DFT results

[r2SCAN meta-GGA] Ti6NbAl5 (P2/m, no. 10), under 8 GPa pressure: density of states N(E) averaged over approximately E_F ± 0.4 eV = 0.722 states/eV per atom
[PBEsol+D3] C20H20AsF6O4S12 (P-1): density of states N(E) averaged over approximately E_F ± 0.4 eV = 0.073 states/eV per atom
[rSCAN] Al2B4SbAs5 (Cm, no. 8): density of states N(E) averaged over approximately E_F ± 0.4 eV = 0.119 states/eV per atom
[DFT-LDA] Zn3HfRh8 (P3m1, no. 156): density of states N(E) averaged over approximately E_F ± 0.4 eV = 0.744 states/eV per atom
[r2SCAN meta-GGA] ScAl2GeNO (R-3m, no. 166): density of states N(E) averaged over approximately E_F ± 0.4 eV = 0.454 states/eV per atom
[r2SCAN meta-GGA] Sc8Au6CdIn (C2/m): density of states N(E) averaged over approximately E_F ± 0.4 eV = 0.727 states/eV per atom
[vdW-DF-cx] Sr2PdPt5Al4 (Cmmm) (remark: doubtful): density of states N(E) averaged over approximately E_F ± 0.4 eV = 0.257 states/eV per atom
[r2SCAN meta-GGA] YPtSiGe (Cmcm, no. 63): density of states N(E) averaged over approximately E_F ± 0.4 eV = 0.275 states/eV per atom, ΔE vs. C2/m order = -50.93 meV/atom
[TM] PuTl3 (Pm-3m, no. 221): density of states N(E) averaged over approximately E_F ± 0.4 eV = 1.800 states/eV per atom, largest single-site spin moment (m_max) = 5.499 μB
[DFT-LDA] Ba2Mg6Si2Ge (Ima2, no. 46): density of states N(E) averaged over approximately E_F ± 0.4 eV = 0.387 states/eV per atom
[r2SCAN-L] LaPt2Ge2 (I4/mmm, no. 139), in the UPt2Ge2 lattice: density of states N(E) averaged over approximately E_F ± 0.4 eV = 0.657 states/eV per atom
[DFT (PBEsol)] NiCu10Al3 (P3m1), at 16 GPa (remark: doubtful): density of states N(E) averaged over approximately E_F ± 0.4 eV = 0.379 states/eV per atom
[WC] TiCoSi (Pnma, no. 62): density of states N(E) averaged over approximately E_F ± 0.4 eV = 0.761 states/eV per atom
[HSE12s] Mn3Fe2IrSi6 (C2/m, no. 12): density of states N(E) averaged over approximately E_F ± 0.4 eV = 0.250 states/eV per atom
[DFT (PBEsol)] Ti3Nb2V2N7 (R3m, no. 160), under 5 GPa pressure: density of states N(E) averaged over approximately E_F ± 0.4 eV = 0.555 states/eV per atom
[GFN1-xTB (tight binding)] TaW3S4Se4 (Imm2, no. 44): density of states N(E) averaged over approximately E_F ± 0.4 eV = 0.443 states/eV per atom
[DFT (PBEsol)] Nb12O29 (C2/m), -1.6% biaxial strain in the (100) plane: density of states N(E) averaged over approximately E_F ± 0.4 eV = 0.177 states/eV per atom, strain energy per atom = 6.299 meV/atom, mean in-plane stress σ_∥ (positive = tensile) = -4.490 GPa
[r2SCAN+rVV10] ScGeTe4 (Cmc21), at 6 GPa: density of states N(E) averaged over approximately E_F ± 0.4 eV = 0.359 states/eV per atom
[r2SCAN meta-GGA] Ti2FeAuCo2Al2 (P-4m2, no. 115), +1.5% equibiaxial strain in (001): density of states N(E) averaged over approximately E_F ± 0.4 eV = 0.425 states/eV per atom, near-E_F spin polarization = 10.51 %, largest single-site spin moment (m_max) = 1.486 μB
[HSE06 hybrid DFT] HfSn3S7Te (P3m1, no. 156): density of states N(E) averaged over approximately E_F ± 0.4 eV = 0.106 states/eV per atom
[r2SCAN+D3(BJ)] TiMo3Se6Te2 (Imm2, no. 44), +0.75% equibiaxial strain in (010): density of states N(E) averaged over approximately E_F ± 0.4 eV = 0.425 states/eV per atom, strain energy per atom = 1.143 meV/atom, mean in-plane stress σ_∥ (positive = tensile) = 1.290 GPa
[DFT (PBEsol)] Pd4Cu3Ga (Cmmm), Cmmm order with 42% unlike pairs: density of states N(E) averaged over approximately E_F ± 0.4 eV = 0.266 states/eV per atom, ΔE vs. I4/mmm order = 5.828 meV/atom
[r2SCAN meta-GGA] Y5Ge2O12 (C2/m, no. 12), uniaxial [100] strain of -2.4%: density of states N(E) averaged over approximately E_F ± 0.4 eV = 0.669 states/eV per atom, strain energy per atom = 5.167 meV/atom, uniaxial stress (tension positive) = -5.194 GPa
[WC] Fe5Co6Ga (Cmmm, no. 65), shear strain of +2.25% between the [001] and [010] directions: density of states N(E) averaged over approximately E_F ± 0.4 eV = 0.779 states/eV per atom, near-E_F spin polarization = -57.25 %, largest single-site spin moment (m_max) = 2.740 μB
[DFT-LDA] MgFeIr (Imma, no. 74), moments alternating up-down-up-down: density of states N(E) averaged over approximately E_F ± 0.4 eV = 1.062 states/eV per atom, largest single-site spin moment (m_max) = 1.786 μB, ΔE vs. the FM-start solution = 62.71 meV per Fe atom
[r2SCAN meta-GGA] TiWNi2Si2 (P21/m, no. 11), under 10 GPa pressure: density of states N(E) averaged over approximately E_F ± 0.4 eV = 0.570 states/eV per atom
[r2SCAN meta-GGA] CoPt4Ge3 (I4/mmm, no. 139): density of states N(E) averaged over approximately E_F ± 0.4 eV = 0.427 states/eV per atom, maximum zone-centre vibrational frequency of the computational cell = 209.2 cm-1, largest single-site spin moment (m_max) = 1.933 μB
[r2SCAN meta-GGA] Mn5Rh (Cmmm, no. 65): density of states N(E) averaged over approximately E_F ± 0.4 eV = 0.663 states/eV per atom, Voigt–Reuss–Hill shear modulus = 64.18 GPa, modulus of elasticity (Hill average) = 157.8 GPa, largest single-site spin moment (m_max) = 3.955 μB, Voigt-Reuss-Hill Poisson ratio ν_VRH = 0.229, v_L (polycrystal) = 4.982 km s⁻¹
[r2SCAN meta-GGA] HfCuGa (Pnma, no. 62): density of states N(E) averaged over approximately E_F ± 0.4 eV = 0.569 states/eV per atom
[r2SCAN meta-GGA] L12 Ni3Ge (Pm-3m): density of states N(E) averaged over approximately E_F ± 0.4 eV = 0.642 states/eV per atom
[DFT (PBEsol)] PtNi (R-3m, no. 166), ferromagnetic (0001) planes stacked antiferromagnetically: density of states N(E) averaged over approximately E_F ± 0.4 eV = 1.782 states/eV per atom, largest single-site spin moment (m_max) = 0.425 μB, total energy relative to the FM-initialised calculation = 46.33 meV per Ni atom; vs experimental value: Ni0.5Pt0.5 (alloy, Fm-3m): ordered moment 0.28 μB (for Ni, magnetic diffuse neutron scattering)
[OFR2] manganese aluminum boride MAB phase, magnetic ordering: UUD: density of states N(E) averaged over approximately E_F ± 0.4 eV = 0.508 states/eV per atom, near-E_F spin polarization = 18.24 %, largest single-site spin moment (m_max) = 0.370 μB; vs experimental value: Mn2AlB2 (Cmmm): ordered moment 0.71 μB (for Mn, at 1.6 K, by neutron diffraction)